DFT results

[HSE06] RbCs2AsF6 in #225, ε_biax = +2.4% in the (110) plane: computed energy gap = 5.67 eV
[HSE06+D3] C20H16Br2 in #2, at a pressure of 3 GPa: computed energy gap = 3.92 eV
[LDA] NbCuO3 in #12: computed energy gap = 1.24 eV [measured: band gap 1.89 eV (powder, diffuse reflectance)]
[HSE06+D3(BJ)] Zr5SSe9 in P3m1: computed energy gap = 1.01 eV
[TPSSh] SnZn2Cu4GeSe8 in #5, at a pressure of 1.5 GPa: computed energy gap = 0.78 eV
[HSE06] GaCuPd2 in #123: computed energy gap = 0.00 eV
[r2SCAN] Pb2Zn2KRb3 in #6: computed energy gap = 0.51 eV
[HLE17] ScNa3Cl6 in #146, lattice parameters set to Na3LuCl6 values: computed energy gap = 4.10 eV
[r2SCAN] MoW2Al6 in C222: computed energy gap = 0.00 eV
[LDA] AgNi in #51, ferromagnetic order: computed energy gap = 0.00 eV
[r2SCAN-L] FeCoAs in #129: computed energy gap = 0.00 eV
[r2SCAN] Al2CuNiIr2 in #99: computed energy gap = 0.00 eV
[HISS+SOC] C6H14N2Te10 in P-1, -2.4% uniaxial strain along [100]: computed energy gap = 1.33 eV
[TASK] SnCd2S3 in #71 (remark: doubtful: so small a gap may close between the k-points): computed energy gap = 0.05 eV
[HSE06] Co2MnB4 in #71, 90° spiral magnetic order: computed energy gap = 0.00 eV
[HSE06] C4H12F4O2Te2Ge2 in #2, at a pressure of 4.5 GPa: computed energy gap = 4.11 eV
[vdW-DF-C09] C12H10Br2ZnN2O4 in #2: computed energy gap = 1.74 eV
[TPSS] CaPbTe2 in P4/mmm: computed energy gap = 1.15 eV
[BEEF-vdW] AlNi4Sc2Si3 in #115: computed energy gap = 0.00 eV
[rVV10] C3Se8 in #2: computed energy gap = 0.86 eV
[r2SCAN-L] NbCr2B4 in Immm: computed energy gap = 0.00 eV
[rSCAN] AlCdPd2Sr in #119: computed energy gap = 0.00 eV
[vdW-DF2] Nb2TiSi2C5 in #156, lattice parameters set to ZrNb2Si2C5 values: computed energy gap = 0.00 eV
[PBEsol] RbCrSe2 in R-3m, spins parallel: computed energy gap = 0.85 eV